Simulation summary

formula & symmetry & system & theory & remark & result & measured \\
\hline
Ba₂ZrPbO₆ & P4/mmm, tetragonal & (001) biaxial strain, ε = -3% & PET-OMAD-S+D3(BJ) (machine-learned potential) & - & strain energy E_s 28.49 meV atom⁻¹; average in-plane stress (tensile positive) -10.92 GPa & - \\
ordered Si₀.₅Ge₀.₅ & R3̄m, rhombohedral & (101̄0) biaxial strain, ε = +3% & Tersoff (force field) & without LO-TO splitting & highest optical phonon frequency at Γ 487 cm^-1 & Si0.5Ge0.5 (diamond-type random alloy, Fd-3m): highest zone-centre phonon = 490 cm⁻¹ (film, 300 K, Raman scattering) \\
ordered In₀.₇₅Ga₀.₂₅Se₀.₇₅S₀.₂₅ & P3m1, trigonal & (0001) biaxial strain, ε = -0.5% & PBE+D3(BJ) & - & out-of-plane strain ε_⊥ for the (0001) orientation 0.296 % & - \\
Pt₃Pd₄NiSi₈ & Pm, monoclinic & - & MACE-MPA-0 (machine-learned potential) & - & formation enthalpy -0.60 eV atom⁻¹ & - \\
Au₃Ag₂Sn & C2/m, monoclinic & - & DFT-PBEsol & - & formation enthalpy -0.06 eV atom⁻¹ & - \\
Mo₃Fe₂C & P4₁32, cubic & - & DFT-PBE & - & volume per atom 12.7 Å3/atom & - \\
VHI & P6₃/mmc, hexagonal & P = 8 GPa & PET-OMat-S (machine-learned potential) & - & volume per atom 20.1 Å3/atom & - \\
Ti₂PtPdSi₄ & Pm, monoclinic & - & PET-MAD-S 1.6 (machine-learned potential) & - & formation enthalpy -0.48 eV atom⁻¹ & - \\
TaW & Cmmm, orthorhombic & +2.4% biaxial strain parallel to (001), zero out-of-plane strain & PET-OMat-S (machine-learned potential) & - & strain energy E_s 29.41 meV atom⁻¹; average in-plane stress (tensile positive) 10.96 GPa & - \\
ordered HgS₀.₅Se₀.₅ & P3m1, trigonal & (0001) biaxial strain, ε = -2.4% & DFT-PBEsol & without LO-TO splitting & highest optical phonon frequency at Γ 257 cm^-1 & - \\
Zn2SSe & P63mc & +3% biaxial strain in the (0001) plane, other dimensions held & DFT-PBE & without LO-TO splitting & highest optical phonon frequency at Γ 302 cm^-1 & - \\
wurtzite InAs & - & (112̄0) biaxial strain, ε = -1% & DFT-PBEsol & without LO-TO splitting & highest optical phonon frequency at Γ 214 cm^-1 & InAs (P63mc): highest zone-centre phonon = 217.2 cm⁻¹ (nanostructure, 78 K, Raman scattering) \\